Computed values

With TPSS, we obtain for a (001) film of TiO2 (about 9 Å thick, with S for the outermost O) a calculated band gap E_g of 2.08 eV.
With LDA, we obtain for a neutral Cu interstitial in Sc2Ge2Te5 (space group P-3m1) (36-atom cell, from the pure elements) a defect formation energy of 0.61 eV.
With PBE+D3, we obtain for the (111) surface of Al3Ag (space group Pm-3m) (9.3 Å thick layer) a calculated band gap E_g of 0.00 eV.
With PBEsol, we obtain for the (010) surface of WSiGe (space group Pmmn) (8.0 Å thick layer) a work function of 4.52 eV.
Calculations on neutral V_Sc in FeScO3 (space group R32) (periodic cell with 40 atoms) with PBEsol yield an average outward relaxation of the first-neighbor shell around the defect of 0.182 Å and a max. displacement of host atoms of 0.349 Å.
With LDA, we obtain for neutral V_Si in CSi2O6 (space group C2) (36-atom simulation cell, with respect to the elemental phases) (remark: doubtful: it includes the strain energy of another functional's geometry) a defect formation energy of 15.61 eV.
Calculations on a neutral Cs vacancy in CsCaH3 (space group R-3m) (under -1% of biaxial strain in the (111) plane (on the ordered crystal's own axes), 45-atom cell, from the pure elements) with PW91 (remark: doubtful: it includes the strain energy of another functional's geometry) yield a defect formation energy of 3.78 eV.
With WC, we obtain for the (110) surface of Mg2Si (space group Fm-3m) (4.5 Å film) (remark: doubtful: it includes the strain energy of another functional's geometry) a surface formation energy of 0.84 J/m2.
Calculations on Hg3ZnCdSeTe4 (space group Cm) with PBE yield a ΔE_f of -0.29 eV/atom.
With MACE-MPA-0 (machine-learned potential), we obtain for a neutral Tl vacancy (site 1 of 2) in Mg3Hf3Tl2 (space group Amm2) (32-atom cell, from the pure elements) a defect formation energy of 2.13 eV.
Calculations on InGa2Sb3 (space group I-4m2) with PET-MAD-S 1.6 (machine-learned potential) (remark: without LO-TO splitting) yield an ω_max(Γ) of 212 1/cm.
With PBEsol, we obtain for the (001) surface of rocksalt CsCl (space group Fm-3m) (13.8 Å thick layer) a surface formation energy of 0.10 J/m2.
Experimentally, MoO3 (Pnma) has a volume of 12.69 Å³/atom (diffraction). Calculations on cubic MoO3 with r²SCAN yield a cell volume per atom of 13.6 Å³/atom.
With PBE, we obtain for the (001) surface of brezinaite (Cr3S4) (space group C2/m) (16.2 Å thick layer) a work function of 5.16 eV.
Calculations on neutral V_Al (site 1 of 3) in Al3B5N8 (space group Cm) (32-atom simulation cell, with respect to the elemental phases) with r²SCAN (remark: doubtful: the run may have ended in a false, metastable or unconverged electronic or spin state) yield a defect formation energy of 7.67 eV.
With r²SCAN, we obtain for Ca_La in D03 Mg3La (1-in-8 replacement) (remark: doubtful) a DOS within ~0.4 eV of E_F of 0.442 states/eV per atom.